* BaPd2In2 (space group P4/nmm): PBEsol theoretical band-gap energy 0.0 eV
* K₂YScO₄ (space group C2/m, monoclinic): r2SCANh theoretical band-gap energy 5.2 eV
* (HF)₄(NF₃) (space group P1, triclinic): HSE06 theoretical band-gap energy 9.0 eV
* Li3TiSbO6 (space group C2): r²SCAN theoretical band-gap energy 3.5 eV
* Ba₂C₆As (space group R3̄m, rhombohedral): r2SCAN+rVV10 theoretical band-gap energy 0.0 eV
* YbAu2In (space group Fm-3m): r²SCAN theoretical band-gap energy 0.0 eV
* Er₅Sc₁₁O₂₄ (space group P1̄, triclinic), ISPIN = 1: r²SCAN (remark: 4f levels left out) theoretical band-gap energy 4.5 eV
* BaTeO₃ (space group R3m, rhombohedral): DD-r2SCANH with spin-orbit coupling theoretical band-gap energy 2.8 eV; vs measured: BaTeO3 (P21/m): optical gap = 3.8 eV (from a Tauc plot for direct transitions, at an unstated temperature, by diffuse reflectance, on a powder)
* LaPtSi (space group I4₁md, tetragonal): r2SCAN+rVV10 theoretical band-gap energy 0.0 eV; vs measured: band gap = 0 eV (tI12, a metal, no gap)
* Hf₂Ti₂Nb₃H (space group I4̄m2, tetragonal): r²SCAN theoretical band-gap energy 0.0 eV
* CaMgZn4 (space group F-43m): r²SCAN theoretical band-gap energy 0.0 eV
* KTaTe₂ (space group P6₃/mmc, hexagonal): HSE06+D3 theoretical band-gap energy 1.1 eV
* CsTa(BO₃)₂ (space group R3̄m, rhombohedral): HSE06 theoretical band-gap energy 4.6 eV
* RhPS (space group P213): GW (G0W0 from r2SCAN) theoretical band-gap energy 2.1 eV
* Mg₂HgF₆ (space group P3̄1m, trigonal): HSE06 theoretical band-gap energy 5.0 eV
* CdSiSe2S (space group C2221): HSE06 theoretical band-gap energy 3.2 eV
* NiAs-type BaO: an optimally tuned hybrid with spin-orbit coupling theoretical band-gap energy 4.4 eV; vs measured: BaO (rocksalt, Fm-3m): band gap = 4.0 eV
* K3V5O14 (space group P31m): HSE06 theoretical band-gap energy 3.6 eV
* defect chalcopyrite MgGa₂Se₄: HSE06 theoretical band-gap energy 3.0 eV; vs measured: band gap = 2.96 eV (defect chalcopyrite-like, tetragonal, powder, 300 K, UV-Vis-NIR diffuse reflectance)
* NaBiS₂ (space group R3̄m, rhombohedral): HSE06 theoretical band-gap energy 2.1 eV; vs measured: NaBiS2 (alloy, Fm-3m): band gap = 1.4 eV (nanostructure, optical absorption)
* Rb₂Au₂Cd (space group P4/mbm, tetragonal): r²SCAN theoretical band-gap energy 0.0 eV
* RhAsTe (space group P2₁3, cubic): HSE06 theoretical band-gap energy 1.0 eV
* SnTaS2 (space group P63/mmc): r2SCAN+rVV10 theoretical band-gap energy 0.0 eV; vs measured: band gap = 0 eV (a metal, no gap)
* Ge₅Si (space group Imm2, orthorhombic): HSE06 theoretical band-gap energy 1.0 eV